crystal; method; mean atomic volume [Å3/atom]; lab value
apatite-type Ba₅(PO₄)₃Cl; r2SCAN; 16.8; volume = 16.68 Å³/atom (diffraction)